Computed values

Compound	Symmetry	Case	Method	Volume [Å³/atom]	measured
AlBaSn3	P-3, No. 147	-	r²SCAN	32.9	-
Ga2S9	Aea2, No. 41	-	r2SCAN+rVV10	24.9	-
SbN	Pca21	-	SCAN	20.6	-
MgB2C6	P-31m	-	r²SCAN	9.4	-
EuO4PrTi	Pna2_1, No. 33	-	r2SCAN+U	13.8	-
AlAu5Cu2	Pbam, No. 55	-	r²SCAN	15.7	-
Be3NiO	P-4m2, No. 115	-	r²SCAN	8.1	-
Fe6PtRh2	P-3m1, No. 164	-	r²SCAN	13.0	-
C2Cl2OSc4	P6_3mc, No. 186	-	r²SCAN	16.3	-
GeS2	F222, No. 22	-	HSE	54.0	GeS2 (I-42d): volume 22.88 Å³/atom (diffraction)
N6Ta3Y	P2_1/m, No. 11	-	r²SCAN	11.1	-
Fe6Ti2W5	R-3m, No. 166	-	r²SCAN	13.8	-
CoF7NiSc	P2_1/c, No. 14	-	r2SCAN+U	12.7	-
Ge5Pt5Ta4	Cc, No. 9	-	r²SCAN	19.3	-
NbNi3P3	Cmcm, No. 63	-	r2SCAN+rVV10	12.4	-
Fe4NbW	P6_3mc, No. 186	-	GGA-PBEsol	12.1	-
Co5Mn2Sn	P4/mmm, No. 123	-	r²SCAN	12.5	-
NbCuSiSb	P4/nmm	-	r2SCAN+rVV10	16.3	-
As2Ca2CuFe	P-6m2, No. 187	-	r²SCAN	20.4	-
NbPdS3	R-3	-	r2SCAN+rVV10	20.6	-
Al2Hf3N5	R3m	-	r²SCAN	11.3	-
Cu3Fe3Ni2	P4mm, No. 99	-	r²SCAN	11.5	-
Sb2SiTe5	P-1, No. 2	treated as non-magnetic	r2SCAN+rVV10	32.7	-
Au6Ti	C2/m, No. 12	-	r²SCAN	17.1	-
Ba3ScInN4	C2/c	-	r²SCAN	24.0	-
Sr2Pb2HoCu3O8	P4/mmm	-	r²SCAN	14.2	-
HfO5Sn3	P2_1/c, No. 14	-	r2SCAN+rVV10	16.0	-
BiSe5Sr2Y	C2/m, No. 12	treated as non-magnetic	r²SCAN	31.5	-
CoMnTa2Te4	Pmn21	-	r2SCAN+rVV10	23.5	-
Ga2O3Zr	P2_1/c, No. 14	-	r²SCAN	14.0	-
In3Ni2Sc4Si	Pmc2_1, No. 26	-	r²SCAN	19.1	-
AgF2MoO4P	P2_12_12_1, No. 19	-	r2SCAN+rVV10	12.6	-